With r2SCAN+rVV10, we obtain for monoclinic YBiTe3 (space group P21/m) a highest phonon frequency ω_max of 198 cm^-1, a highest long-wavelength LO phonon frequency ωLO of 198 cm^-1, a mean vibrational frequency of 96 cm^-1, a Debye temperature θD from the average phonon frequency of 184 K, a max. phononic bandgap width of 0 cm^-1 and a zero-point vibrational energy (ZPVE) of 17.9 meV atom⁻¹.
Calculations on orthorhombic CaAuIn2 (space group Cmcm) with r²SCAN yield a resistivity ρ at 300 K of 15.0 μΩ-cm. Experiment gives it a resistivity of 25 μΩ cm (295 K).